DFT results

r2SCAN+rVV10 gives KTa3S6 [R32] a minimum principal-axis plasma energy ħω_p,min of 0.13 eV, a flat-surface absorptance averaged over the solar spectrum of 73 %, a localized surface plasmon resonance quality factor −ε1/ε2 at 633 nm of 0.00 and a R at 633 nm of 21 %.

As measured, Bi2GeTe4 (R-3m) has a volume of 29.61 Å³/atom (diffraction). PBE+MBD-FI predicts that Bi₂GeTe₄ [R3̄m] (scheme: MBD-FI, parts: layers) has a V_atom (PBE+MBD-FI) of 32.28 Å³/atom and an exfoliation energy E_exf calculated with PBE+MBD-FI of 17.3 meV/Å².

G0W0 with spin-orbit coupling gives Cs2Se3S2 [Cm] a calculated energy gap of 2.27 eV.

r2SCAN+rVV10 predicts that Li₃BiTe₃ [R3c] has a formation enthalpy of -0.77 eV per atom.

HSE06 predicts that ordered Rb₀.₅Na₀.₅BeBO₃ [P3̄m1] has a formation enthalpy of -2.40 eV per atom.

r²SCAN predicts that SrRhTl₃ [I4mm] has a volume per atom of 27.9 Å³/atom.

r²SCAN gives δ-TaON a net spin moment of 0.00 Bohr magnetons per atom.

r2SCAN+rVV10 gives Li₂Rh₃CuBi₃ [P6₃/mcm] a volume per atom of 17.3 Å³/atom.

a calculation of effective masses (r2SCAN on HSE06's structure, without spin-orbit coupling) predicts that ordered In₂Ge₀.₅Si₀.₅S₂ [P3m1] has an energy separation between the VBM and the opposite-spin valence band edge of 0.00 eV and a mean m* of the heavier charge carrier (r²SCAN) of 0.57 m_e.

a calculation of effective masses (r2SCAN on HSE06's structure, without spin-orbit coupling) gives AgCuS [Cmcm] an energy separation between the VBM and the opposite-spin valence band edge of 0.00 eV and a mean m* of the heavier charge carrier (r²SCAN) of 0.60 m_e.

r²SCAN gives Li2Ba3CuAs3 [P3m1] a m*e along the lightest axis of 0.31 m_e, a largest principal value of the conduction-band effective mass tensor of 0.45 m_e, an electron DOS mass of 0.28 m_e, an energy separation to the next conduction band at the CBM of 0.35 eV, a minimum interband spacing to the next-higher band over near-edge electron states of 0.31 eV and a hole effective mass in the lightest direction of 0.29 m_e.

r²SCAN gives KAuCd₄As₂ [R3̄m] (wavelength: 633, thickness: 10) a chroma C* of 9, a flat-surface absorptance averaged over the solar spectrum of 55 %, a T_vis (10 nm film) of 38 % and a hyperbolic bandwidth of 0.43 eV.

LDA gives B2 RhBe an absorption length at 30.4 nm (TDDFT) of 15.8 nm, an absorption length at 58.4 nm (TDDFT) of 6.0 nm, a reflectance at a wavelength of 30.4 nm from time-dependent density functional theory of 1.03 % and a reflectance at a wavelength of 58.4 nm from time-dependent density functional theory of 25.9 %.

r2SCAN+rVV10 gives Ga₇Sb₅Se₂I₂ [Imm2] a vertical energy spacing from the valence band edge to the next band below of 0.43 eV, a minimum interband spacing to the next-higher band over near-edge electron states of 0.23 eV, a minimum energy spacing between the highest and second-highest valence bands near the band edge of 0.37 eV and an avg. intralayer electron eff. mass of 0.12 m_e.

HSE06 gives Tl₂SiF₆ [Fm3̄m] a calculated energy gap of 6.12 eV.

In experiments on SiS2 (Ibam), the highest zone-centre phonon is 630 cm⁻¹ (bulk chain structure of edge-sharing tetrahedra, Raman). r2SCAN+D3 gives orthorhombic SiS₂ a highest zone-centre vibrational wavenumber excluding the longitudinal-optical (LO) shift of 626 1/cm, a wavenumber of the most intense Raman band of 435 1/cm, an absolute Raman efficiency of the dominant line at wavenumbers greater than 50 cm⁻¹ of 642.2 10⁻⁹ per cm and steradian, an area of the strongest Raman peak normalized to the total area above 50 cm⁻¹ (LO phonons omitted) of 51 % and a differential Raman cross-section per unit volume summed over all non-LO lines above 50 cm⁻¹ of 1257.9 10⁻⁹ per cm and steradian.

r²SCAN predicts that ZrO(SO4) [I-4m2] has a volume per atom of 12.8 Å³/atom.

r2SCAN with independent particles and G0W0's gap, at 1064 nm gives SnS [Pnma] a birefringence at 1064 nm (if below the direct band gap) of 0.484 and an index of refraction at λ = 1064 nm (if hν is below the direct bandgap) of 4.11.

HSE06 predicts that Rb₂HfI₄Br₂ [I4/mmm] has a calculated direct band gap of 3.14 eV.

r²SCAN gives CsZnAs [Imma] a formation enthalpy of -0.54 eV per atom.

r²SCAN gives Mg₃NiZnSn₃ [Cm] a crystallographic density Dx of 5.24 g cm⁻³, an energy relative to the most stable decomposition products of 79 meV atom⁻¹, a cohesive energy of 2.77 eV per atom and a density of states at the Fermi level of 0.42 per eV per atom.

HSE06 gives In₂AsSeBr [Pmn2₁] a volume per atom of 33.2 Å³/atom.

r²SCAN predicts that InAlW2O8 [P-3m1] has a crystallographic density Dx of 5.39 g cm⁻³, an energy relative to the most stable decomposition products of 77 meV atom⁻¹ and a cohesive energy of 6.04 eV per atom.

r²SCAN predicts that Ca₂CdUO₆ [P2₁/c] has a crystallographic density Dx of 6.29 g cm⁻³, an energy relative to the most stable decomposition products of 35 meV atom⁻¹ and a cohesive energy of 5.74 eV per atom.

r²SCAN gives Rh5Cd2In37 [P422] a crystallographic density Dx of 7.62 g cm⁻³, an energy relative to the most stable decomposition products of 45 meV atom⁻¹, a cohesive energy of 2.82 eV per atom and a density of states at the Fermi level of 0.42 per eV per atom.

r²SCAN predicts that La₅ThIn₂ [P4/mmm] (remark: the magnetic order is undecided) has a max. atomic moment of 0.10 Bohr magnetons, a Js of 0.03 T, an abs(P(EF)) of 0.0 % and an energy by which FM order is favored over the best competing order of 0.0 meV per magnetic atom.

r²SCAN predicts that AuAlTe₂ [I4̄2d] has a volume per atom of 30.0 Å³/atom.

r2SCAN+rVV10 predicts that Rb₂HfI₆ [I4/m] (window: 120 400) has a phonon frequency ω of the strongest Raman-active mode with 120 < ω < 400 cm⁻¹ of 148 1/cm, an absolute Raman efficiency of the dominant line in the 120–400 cm⁻¹ window of 602.1 10⁻⁹ per cm and steradian, a total Raman scattering efficiency in the 120–400 cm⁻¹ range (excluding LO modes) of 602.1 10⁻⁹ per cm and steradian, an integrated intensity of the dominant Raman line in the 120 to 400 cm⁻¹ window normalised to the sum over all lines above 50 cm⁻¹ (LO lines excluded) of 33 % and a highest zone-centre vibrational wavenumber excluding the longitudinal-optical (LO) shift of 154 1/cm.

r²SCAN predicts that Mg2Pd5CdPb2 [P4mm] has a volume per atom of 17.9 Å³/atom.

HSE06 gives PON [P2₁2₁2₁] a net spin moment of 0.00 Bohr magnetons per atom.

As measured, Hg2GeSe4 (I-4) has a density of 7.179 g/cm³ (tetragonal, low-temperature modification, calculated from X-ray cell). r2SCAN+rVV10 predicts that Hg₂GeSe₄ [I4̄] has a crystallographic density Dx of 7.09 g cm⁻³, an energy relative to the most stable decomposition products of -13 meV atom⁻¹ and a cohesive energy of 2.62 eV per atom.

r2SCAN+rVV10 predicts that CrSeI [F4̄3m] has a max. atomic moment of 2.98 Bohr magnetons, a Js of 0.43 T and an energy by which FM order is favored over the best competing order of 3.4 meV per magnetic atom.